DFT results

With PET-OMat-S (machine-learned potential), we obtain for BaSr2Ti3O9 [No. 123] (-1.5% uniaxial strain along [110]) an average volume per atom of 12 Å3/atom.

With GFN1-xTB (tight binding), we obtain for ordered W0.5Mo0.5SSe [No. 187] (+0.75% uniaxial strain along [1-100]) an average volume per atom of 18 Å3/atom.

Measurements on MnBi2Te4 (R-3m) find a volume of 31.69 Å³/atom (diffraction). Calculations on MnBi2Te4 [R-3m] with rev-vdW-DF2 yield an average volume per atom of 32 Å3/atom.

Experimentally, GeSe (Pnma) has a volume of 22.57 Å³/atom (diffraction). Calculations on GeSe [F-43m] with PET-OMAD-S (machine-learned potential) yield an average volume per atom of 30 Å3/atom.

Calculations on NbMo3C2N2 [No. 6] (-0.8% biaxial strain in the (010) plane) with PET-MAD-S 1.6 (machine-learned potential) yield an average volume per atom of 11 Å3/atom.

Calculations on In2AlP3 [No. 156] (-0.8% uniaxial strain along [0001]) with GFN1-xTB (tight binding) yield an average volume per atom of 25 Å3/atom.

Calculations on Cd4HfSnO8 [No. 10] (+0.5% biaxial strain in the (010) plane) with MACE-MPA-0 (machine-learned potential) yield an average volume per atom of 13 Å3/atom.

With DFT (r2SCAN), we obtain for CdSn2As2 [No. 166] an average volume per atom of 25 Å3/atom.

Calculations on Hf4WSi5 [No. 166] with DFT (r2SCAN) yield an average volume per atom of 18 Å3/atom.

Calculations on CaZnO2 [No. 156] with DFT (PBEsol) yield an average volume per atom of 14 Å3/atom.

Calculations on ordered HgS0.5Se0.5 [No. 156] with Stillinger-Weber (force field) yield an average volume per atom of 27 Å3/atom.

Calculations on Cd3MgSn2O8 [Pm] (+1% biaxial strain in the (100) plane) with DFT (PBEsol) yield an average volume per atom of 12 Å3/atom.

Measurements on SnO2 (P42/mnm) find a volume of 11.97 Å³/atom (diffraction). With MACE-MPA-0+D3(BJ) (machine-learned potential), we obtain for rutile SnO2 [P42/mnm] an average volume per atom of 12 Å3/atom.

Calculations on NiZnSn2 [P-3m1] with DFT (PBEsol) yield an average volume per atom of 19 Å3/atom.

Calculations on K2CuP [No. 63] with DFT (PBEsol) yield an average volume per atom of 25 Å3/atom.

With DFT (PBEsol), we obtain for ordered Ba0.5Ca0.5TiO3 [No. 123] (+0.5% uniaxial strain along [110]) an average volume per atom of 12 Å3/atom.